Simulation summary

An In dopant on an Al site in Ca3Al2As4 [C2/c] (sublattice concentration 1/8) was studied in r²SCAN0, where its theoretical largest spacing between adjacent energy levels near the Fermi level equals 2.590 eV and its theoretical HOMO-LUMO energy gap ΔEHL equals 2.590 eV.

β-BeH2O2 was studied in M06-2X, where its theoretical largest spacing between adjacent energy levels near the Fermi level equals 9.887 eV and its theoretical HOMO-LUMO energy gap ΔEHL equals 9.887 eV.

Within r²SCANh, a neutral missing Ni atom in Hf2ZrNi4Sb4 [I-42m] (calculated in a cell of 33 atoms) is found to have a theoretical largest spacing between adjacent energy levels near the Fermi level of 0.869 eV and a theoretical HOMO-LUMO energy gap ΔEHL of 0.869 eV.

Within HSE06, In7P4As3 [Cm] is found to have a theoretical largest spacing between adjacent energy levels near the Fermi level of 0.878 eV and a theoretical HOMO-LUMO energy gap ΔEHL of 0.878 eV.

A Mn dopant on a Cd site in MgCdHgTe3 [P-4m2] (sublattice concentration 1/4) was studied in r2SCAN, where its theoretical largest spacing between adjacent energy levels near the Fermi level equals 0.930 eV and its theoretical HOMO-LUMO energy gap ΔEHL equals 0.930 eV.

Neutral H in an interstitial position in NaCaYF6 [P3] (calculated in a cell of 27 atoms) was studied in HSE06, where its theoretical largest spacing between adjacent energy levels near the Fermi level equals 5.608 eV, its theoretical HOMO-LUMO energy gap ΔEHL equals 5.608 eV, its net spin magnetisation per cell equals 1 μB and its largest local spin magnetic moment μ_spin equals 0.395 μB.

Within N12, Ga substituting for Zn (site 4 of 5) in Zn8S5Se3 [Pmm2] (1 in 16) is found to have a theoretical largest spacing between adjacent energy levels near the Fermi level of 1.256 eV and a theoretical HOMO-LUMO energy gap ΔEHL of 0.000 eV.

Within HSE06, Sr7H12Br2 [P-6] is found to have a theoretical largest spacing between adjacent energy levels near the Fermi level of 4.781 eV and a theoretical HOMO-LUMO energy gap ΔEHL of 4.781 eV.

Within r²SCANh, a Zr dopant on a Ca site (site 2 of 2) in two-layer pseudowollastonite (CaSiO3) (sublattice concentration 1/6) is found to have a theoretical largest spacing between adjacent energy levels near the Fermi level of 5.117 eV, a theoretical HOMO-LUMO energy gap ΔEHL of 0.876 eV, a net spin magnetisation per cell of 2 μB and a largest local spin magnetic moment μ_spin of 1.355 μB.

A Re dopant on an Al site (next to 1 N) in Al6C3N2 [R-3m] (sublattice concentration 1/24) was studied in PBEsol, where its theoretical largest spacing between adjacent energy levels near the Fermi level equals 0.263 eV.

Within HISS, Ba2LaRuO6 [P-1] (remark: not the ground state) is found to have a theoretical largest spacing between adjacent energy levels near the Fermi level of 3.241 eV, a theoretical HOMO-LUMO energy gap ΔEHL of 3.241 eV and a largest local spin magnetic moment μ_spin of 2.015 μB. As measured, it has an ordered moment of 1.96 μB (powder, for Ru, neutron diffraction).

Within HLE17, scheelite-type BaMoO4 is found to have a theoretical largest spacing between adjacent energy levels near the Fermi level of 4.100 eV and a theoretical HOMO-LUMO energy gap ΔEHL of 4.100 eV. Experimentally, it has an optical gap of 4.3 eV (scheelite, powder, solid-state synthesis at 900 C, crystallite size 154 nm, UV-Vis absorption).